Computed values

Ti2TaWRu4 (P4/mmm) was studied in PET-OMat-S (machine-learned potential), where its enthalpy of formation equals -0.35 eV atom⁻¹. Within DFT (LDA), monoclinic ordered Sn<sub>0.25</sub>Ge<sub>0.75</sub>Se (Pm, monoclinic) (-0.75% biaxial strain in the (001) plane) is found to have a conduction-band effective mass of 0.21 m_0. Within DFT-PBEsol, monoclinic ordered Sn<sub>0.25</sub>Si<sub>0.75</sub>O<sub>2</sub> (C2/m, monoclinic) (-1% biaxial strain in the (010) plane) is found to have a longest O–X distance (X = first-shell neighbor) of 2.008 Å and a relative change in the (010) interplanar spacing of 0.605 %. Within DFT-PBEsol, cubic intermetallic PdMg<sub>3</sub> (Pm-3m, cubic) is found to have a lowest Γ-point phonon frequency excluding acoustic modes (imaginary reported as negative) of 122.0 cm⁻¹. Within DFT-PBE, orthorhombic strontium aluminum hafnium oxide (SrAl<sub>2</sub>HfO<sub>6</sub>) (Imm2, orthorhombic) is found to have a calculated minimum direct energy gap of 4.084 eV. Within AM05, rutile HfO<sub>2</sub> (P4<sub>2</sub>/mnm, tetragonal) (remark: doubtful: it includes the strain energy of another functional's geometry) is found to have an enthalpy of formation of -3.43 eV atom⁻¹. Experimentally, HfO2 (phase not stated) has a formation enthalpy of -1147.7 kJ/mol. monoclinic indium gallium aluminum nitride (InGa<sub>6</sub>AlN<sub>8</sub>) (Pm, monoclinic) (+1% biaxial strain in the (010) plane) was studied in DFT-PBEsol, where its unit-cell edge length a equals 5.278 Å, its cell parameter along the b axis equals 3.190 Å, its cell parameter along the c axis equals 11.29 Å, its crystal density equals 5.874 g/cm^3, its mean NN distance equals 1.949 Å and its distance from indium to the closest atom in its first coordination shell equals 2.102 Å. W3MoSe2Te6 (Pm) was studied in optB88-vdW (remark: doubtful: it includes the strain energy of another functional's geometry), where its enthalpy of formation equals -0.13 eV atom⁻¹. orthorhombic intermetallic CoAg<sub>3</sub> (Pmm2, orthorhombic) was studied in PET-OMat-S (machine-learned potential), where its atomic volume equals 16.3 Å^3/atom. rhombohedral sodium tantalum niobium oxide (Na<sub>2</sub>TaNbO<sub>6</sub>) (R-3, rhombohedral) was studied in SevenNet-0 (machine-learned potential) (remark: without LO-TO splitting), where its top zone-centre optical mode equals 899 cm⁻¹. h-BN (P63/mmc) was studied in MS2 (remark: doubtful: it includes the strain energy of another functional's geometry), where its enthalpy of formation equals -1.31 eV atom⁻¹. In experiments on it, the formation enthalpy is -1.3 eV/atom (298 K, NIST-JANAF thermochemical tables). Within Stillinger-Weber (force field), an ultrathin sheet of WMoS<sub>2</sub>Te<sub>2</sub> (+4.8% biaxial strain in its plane) is found to have an energy difference ΔE with respect to the unstrained lattice of 46.35 meV atom⁻¹ and an average in-plane stress (tensile positive) of 4.253 N/m.